DFT results

PET-MAD-S 1.6 (machine-learned potential) run on AlCu (#187), uniaxial [1-100] strain of +2% finished: volume per atom = 13.4 Å3/atom; vs measured: unstrained AlCu (C2/m): volume 14.03 Å³/atom (diffraction)
DFT-PBEsol run on wurtzite SiGe (P63mc), +2.4% biaxial strain in the (11-20) plane finished: strain energy = 14.09 meV/atom, direction-averaged in-plane stress σip (positive for tension) = 4.259 GPa